When CoP3 (Im-3) is calculated with r²SCANh, the theoretical direct band gap is 0.51 eV.
We ran optB86b-vdW on celestine (strontium sulfate) (Pnma, orthorhombic) and found that its theoretical band gap is 6.1 eV.
We ran SCAN on iodine monochloride (P2₁/c, monoclinic) and found that its lattice parameter a is 12.310 Å, its lattice parameter b is 4.354 Å, its length of lattice vector c is 11.748 Å and its unit-cell angle β is 114.77 degrees.
When Cs₂CuNbSe₄ (Fddd, orthorhombic) is calculated with r²SCAN0, the formation energy per atom is -1.3 eV/atom.
We ran LDA on MgCu2-type lanthanum dialuminide and found that its elastic stiffness coefficient c33 is 150 GPa, its elastic stiffness coefficient c44 is 41.9 GPa and its elastic stiffness coefficient c66 is 41.9 GPa.
When diamond-cubic germanium (Fd3̄m, cubic) is calculated with BLYP, the elastic stiffness coefficient c33 is 87.8 GPa, the elastic stiffness coefficient c44 is 48.3 GPa and the elastic stiffness coefficient c66 is 48.3 GPa. In experiments on Ge (Fd-3m), the C44 is 66.8 GPa (single crystal, 293 K, high purity).
We ran BEEF-vdW on copper(I) thiocyanate (Pbca, orthorhombic) and found that its formation energy per atom is 0.2 eV/atom.
We ran r²SCAN+rVV10 on B2 PdIn and found that its lattice parameter a is 3.252 Å. Experiment gives it a = 3.243 Å.
We ran DD-r²SCANH on calcium metavanadate (C2/m, monoclinic) (on the r2SCAN structure) and found that its theoretical band gap is 5.7 eV.
We ran r²SCAN on Li3Al2 (R-3m) and found that its V/N is 16 Å3/atom.
We ran GGA-PBE on diamond cubic Si (Fd-3m) and found that its elastic stiffness coefficient c33 is 153 GPa, its elastic stiffness coefficient c44 is 74.1 GPa and its elastic stiffness coefficient c66 is 74.1 GPa. When it is measured, the C33 is 166.1 GPa (single crystal, sample axes, axes 1 and 2 not cube axes, laser ultrasonics group velocity) and the C44 is 79.62 GPa (single crystal, 300 K).
When monoclinic HfO2 (P21/c) is calculated with r²SCAN0, the theoretical direct band gap is 6.94 eV. Experimentally, HfO2 (P21/c) has a smallest direct gap of 5.61 eV (monoclinic, powder, 300 K, diffuse reflectance).
We ran PET-OMATPES (a learned potential that was trained on r²SCAN), at its own relaxed structure and not DFT's on FeB-type thorium monosilicide and found that its V/N is 24 Å3/atom. In the lab, it shows a volume of 24.08 Å³/atom (diffraction).
We ran HSE06 on C15 ZrMo₂ (Fd3̄m, cubic) and found that its lattice parameter a is 7.561 Å. As measured, it has a = 7.59 Å (MgCu2 type, as-cast alloy).
When wolframite-type magnesium molybdate is calculated with RPBE, the theoretical direct band gap is 2.54 eV. As measured, MgMoO4 (C2/m) has an optical gap of 4.97 eV (the energy at which the edge's Urbach tails converge, from 100 to 500 K, by optical absorption, on a single crystal).
When RbOs₂O₆ (Fd3̄m, cubic) is calculated with r²SCAN+D4, the lattice parameter a is 10.096 Å. When it is measured, a = 10.114 Å (β-pyrochlore).